* trigonal Mg2Zn2S3Te in #156: PET-OMat-S (machine-learned potential) elastic constant C44 17.88 GPa, Poisson's ratio (Hill) 0.315, longitudinal acoustic velocity (polycrystalline average) 4.776 km/s, polycrystalline transverse sound velocity 2.482 km/s, Debye temperature from elastic wave velocities 286.8 K
* In5P3Bi2 in I-4m2, on the lattice of In5P3Sb2: DFT (r2SCAN) elastic constant C44 25.76 GPa, Poisson's ratio (Hill) 0.335, longitudinal acoustic velocity (polycrystalline average) 3.856 km/s, polycrystalline transverse sound velocity 1.923 km/s, Debye temperature from elastic wave velocities 208.4 K
* lonsdaleite Ge: Tersoff (force field) elastic constant C44 53.62 GPa
* rhombohedral CdCu3SnSiO8 in #160: MACE-MPA-0 (machine-learned potential) elastic constant C44 31.62 GPa, Poisson's ratio (Hill) 0.385, longitudinal acoustic velocity (polycrystalline average) 5.220 km/s, polycrystalline transverse sound velocity 2.255 km/s, Debye temperature from elastic wave velocities 333.6 K
* InGa2As2Sb in P3m1: PBE+D3(BJ) (remark: doubtful) elastic constant C44 24.01 GPa, Poisson's ratio (Hill) 0.273, hardness (Vickers, empirical estimate) 4.257 GPa, longitudinal acoustic velocity (polycrystalline average) 4.120 km/s, polycrystalline transverse sound velocity 2.303 km/s, Debye temperature from elastic wave velocities 253.2 K
* tetragonal Ba2TiPbO6 in #123: MACE-MPA-0+D3(BJ) (machine-learned potential) elastic constant C44 74.12 GPa, Poisson's ratio (Hill) 0.264, longitudinal acoustic velocity (polycrystalline average) 5.807 km/s, polycrystalline transverse sound velocity 3.289 km/s, Debye temperature from elastic wave velocities 447.6 K
* tetragonal SnGeS2 in #123: PET-MAD-S 1.6 (machine-learned potential) elastic constant C44 18.07 GPa, Poisson's ratio (Hill) 0.271, longitudinal acoustic velocity (polycrystalline average) 4.513 km/s, polycrystalline transverse sound velocity 2.531 km/s, Debye temperature from elastic wave velocities 297.2 K
* tetragonal Ba2VSbO6 in #123: MACE-MPA-0 (machine-learned potential) elastic constant C44 80.28 GPa
* tetragonal Ir2Cu in #140: PET-OMat-S (machine-learned potential) elastic constant C44 72.36 GPa
* trigonal CaHfMoO6 in #149: MACE-MPA-0 (machine-learned potential) elastic constant C44 33.74 GPa, Poisson's ratio (Hill) 0.297, longitudinal acoustic velocity (polycrystalline average) 5.250 km/s, polycrystalline transverse sound velocity 2.823 km/s, Debye temperature from elastic wave velocities 391.0 K
* VI2 in P-3m1: PBE+D3(BJ) elastic constant C44 8.01 GPa, maximum site-projected spin moment 2.627 μB, Poisson's ratio (Hill) 0.255
* Pd: TPSS elastic constant C44 77.51 GPa, Poisson's ratio (Hill) 0.378, longitudinal acoustic velocity (polycrystalline average) 4.680 km/s, polycrystalline transverse sound velocity 2.075 km/s, Debye temperature from elastic wave velocities 283.3 K; vs experiment: C44 = 71.2 GPa (fcc, 0 K), Poisson's ratio = 0.375, longitudinal speed of sound = 4.68 km/s (polycrystal), transverse speed of sound = 1.958 km/s (298 K, quasi-isotropic), Debye temperature = 274 K (compiled low-temperature limit)
* fluorite-type NiSi2: DFT (PBEsol) elastic constant C44 75.67 GPa
* hexagonal W2GeSi in #187: PET-MAD-S 1.6 (machine-learned potential) elastic constant C44 217.8 GPa, Poisson's ratio (Hill) 0.232, longitudinal acoustic velocity (polycrystalline average) 5.680 km/s, polycrystalline transverse sound velocity 3.357 km/s, Debye temperature from elastic wave velocities 445.1 K
* trigonal Cd4Zn2S3Se3 in #156: Stillinger-Weber (force field) elastic constant C44 33.68 GPa
* rhombohedral LaSr4 in #166: PET-OMAD-S (machine-learned potential) elastic constant C44 5.53 GPa, Poisson's ratio (Hill) 0.293, longitudinal acoustic velocity (polycrystalline average) 2.606 km/s, polycrystalline transverse sound velocity 1.410 km/s, Debye temperature from elastic wave velocities 129.6 K
* tetragonal KCuO in #139: PET-OMAD-S (machine-learned potential) elastic constant C44 8.68 GPa, Poisson's ratio (Hill) 0.290, longitudinal acoustic velocity (polycrystalline average) 4.087 km/s, polycrystalline transverse sound velocity 2.222 km/s, Debye temperature from elastic wave velocities 275.4 K
* HfSSe in P3m1: SevenNet-l3i5+D3(BJ) (machine-learned potential) elastic constant C44 14.80 GPa
* tetragonal Hg3SSe2 in #119: DFT (PBEsol) elastic constant C44 21.97 GPa, Poisson's ratio (Hill) 0.376, longitudinal acoustic velocity (polycrystalline average) 3.055 km/s, polycrystalline transverse sound velocity 1.361 km/s, Debye temperature from elastic wave velocities 150.8 K
* Si-XII: GFN1-xTB (tight binding) elastic constant C44 45.81 GPa, Poisson's ratio (Hill) 0.248, hardness (Vickers, empirical estimate) 6.592 GPa, longitudinal acoustic velocity (polycrystalline average) 7.456 km/s, polycrystalline transverse sound velocity 4.314 km/s, Debye temperature from elastic wave velocities 526.3 K; vs experiment: Si (Fd-3m): Poisson's ratio = 0.27 (single crystal, in (100) plane), microindentation hardness = 1100 kgf/mm² (293 K, as cast), longitudinal speed of sound = 9.04 km/s, transverse speed of sound = 5.34 km/s; Si (diamond, Fd-3m): Debye temperature = 650 K (0 K)
* Ir2CoPdSi8 in R-3m: MACE-MPA-0 (machine-learned potential) elastic constant C44 37.00 GPa
* tetragonal NaLiHgTe2 in #115: PET-OMAD-S (machine-learned potential) elastic constant C44 11.75 GPa, Poisson's ratio (Hill) 0.321, longitudinal acoustic velocity (polycrystalline average) 2.889 km/s, polycrystalline transverse sound velocity 1.483 km/s, Debye temperature from elastic wave velocities 158.9 K
* rhombohedral Sn3Si5 in #160: PET-OMat-S (machine-learned potential) elastic constant C44 34.41 GPa
* trigonal HgZnSe2 in #156: DFT (PBEsol) (remark: doubtful) elastic constant C44 16.82 GPa, Poisson's ratio (Hill) 0.350, longitudinal acoustic velocity (polycrystalline average) 3.419 km/s, polycrystalline transverse sound velocity 1.642 km/s, Debye temperature from elastic wave velocities 186.5 K